First-principles data

1. LiNaSO₄ [No. 82]: HSE06 formation energy -2.00 eV per atom
2. BaCu₂O₃ [No. 65]: HSE06 formation energy -1.21 eV per atom
3. MgScIrSn [No. 216]: MACE-MPA-0 (machine-learned potential) formation energy -0.53 eV per atom
4. GeSb₂S₂Te₂ [No. 160]: optB88-vdW formation energy -0.25 eV per atom
5. BAl₂P₂As [No. 119]: PBEsol+D3(BJ) formation energy -0.18 eV per atom
6. Ta4Rh [I4/m]: optB88-vdW formation energy -0.23 eV per atom
7. MgGeSb2O8 [C2/m]: HSE06 formation energy -1.48 eV per atom
8. LaIn₂Ge₂ [No. 164]: BEEF-vdW formation energy -0.33 eV per atom
9. Hf4CB3 [Pm-3m]: HSE06 formation energy -0.54 eV per atom
10. PbPtO₄ [No. 109]: LDA formation energy -0.99 eV per atom
11. Sn₃CdSSe₃ [No. 160]: LDA (remark: doubtful: it includes the strain energy of another functional's geometry) formation energy -0.43 eV per atom
12. ordered AgGaS₀.₅Se₁.₅ [No. 5]: r²SCAN+D3(BJ)-ATM (remark: doubtful: it includes the strain energy of another functional's geometry) formation energy -0.57 eV per atom
13. W₂TaB₂ [No. 127]: MS1 formation energy -0.30 eV per atom
14. NbNiRhAl₃ [No. 139]: PBEsol formation energy -0.66 eV per atom
15. CdGa4Sb4Te [R3m]: r²SCAN+D3(BJ)-ATM formation energy -0.25 eV per atom
16. calcium perrhenate [No. 164]: rVV10 formation energy -2.19 eV per atom
17. CdSn₂I₆ [No. 12]: r²SCAN+rVV10 formation energy -0.85 eV per atom
18. Cs2LiBiCl6 [Fm-3m]: r2SCAN formation energy -1.85 eV per atom
19. ordered Ba₀.₅Sr₀.₅MoO₄ [No. 6]: mBEEF formation energy -2.79 eV per atom
20. MgTaCu2 [P4/mmm]: PBEsol formation energy 0.04 eV per atom
21. Ni₄InGe₃ [No. 229]: HSE06 formation energy -0.07 eV per atom
22. BaInBO₃F₂ [No. 176]: PBEsol formation energy -2.71 eV per atom
23. BaSrCo₃O₅ [No. 38]: r2SCAN (remark: doubtful: it relaxed to a cell whose proportions differ from the given one's by over 8%) formation energy -1.76 eV per atom
24. calcium carbonate [No. 44]: SevenNet-0 (machine-learned potential) formation energy -2.27 eV per atom; vs lab value: CaCO3 (R-3c): formation enthalpy -1208 kJ/mol, or -2.504 eV/atom (298.15 K, Holland-Powell assessment of calorimetry and phase equilibria)
25. HgTl₂PbBr₄ [No. 12]: PBEsol formation energy -0.81 eV per atom
26. ordered InP₀.₂Sb₀.₈ [No. 160]: r²SCAN+SOC formation energy -0.23 eV per atom
27. Sc5YN6 [P2/m]: HSE06 formation energy -2.02 eV per atom
28. NbAl4 [R-3m]: MACE-MPA-0 (machine-learned potential) formation energy -0.07 eV per atom
29. half-Heusler HfPtGe: PET-OMAD-S (machine-learned potential) formation energy -1.00 eV per atom
30. PtPdZn [No. 107]: r2SCAN formation energy -0.46 eV per atom
31. Si2SSe3 [C2]: PET-OMat-S (machine-learned potential) formation energy -0.47 eV per atom
32. CsGaS₂-mC16: optB86b-vdW (remark: doubtful: it includes the strain energy of another functional's geometry) formation energy -1.20 eV per atom